First-principles data

With GGA-PBEsol, we obtain for a (100)-oriented surface of Ba2HfS2Se2 (space group I4/mmm) (film thickness 4.9 Å) a calculated minimum direct energy gap of 1.800 eV.
As measured, Sb2SSe2 (alloy, Pnma) has a band gap of 1.25 eV (nanostructure, optical absorption). Calculations on Sb2SSe2 (space group R3m) with DFT-LDA yield a calculated minimum direct energy gap of 0.411 eV.
With sX-LDA, we obtain for the (11-20) surface of LiN3 (space group R-3m) (8.1 Å film) a calculated minimum direct energy gap of 4.352 eV.
Calculations on a (010)-oriented surface of Cs2TlAs (space group P21/m) (film thickness 5.0 Å) with r²SCAN yield a calculated minimum direct energy gap of 0.725 eV.
With HISS, we obtain for a (110)-oriented surface of CdHgS2 (space group I-42d) (film thickness 6.2 Å) a calculated minimum direct energy gap of 2.587 eV.
Calculations on a (010)-oriented surface of OsBiSe (space group P21/c) (film thickness 12.8 Å) with HSE yield a calculated minimum direct energy gap of 0.792 eV.
Calculations on a (100)-oriented surface of Li4CuNBr2 (space group Immm) (film thickness 7.3 Å) with HSE yield a calculated minimum direct energy gap of 1.754 eV.
With HSEsol, we obtain for a nanosheet of LaH2I (space group R-3m) (2L) a calculated minimum direct energy gap of 3.322 eV and an orientationally averaged effective hole mass (harmonic average) of 0.738 m_0.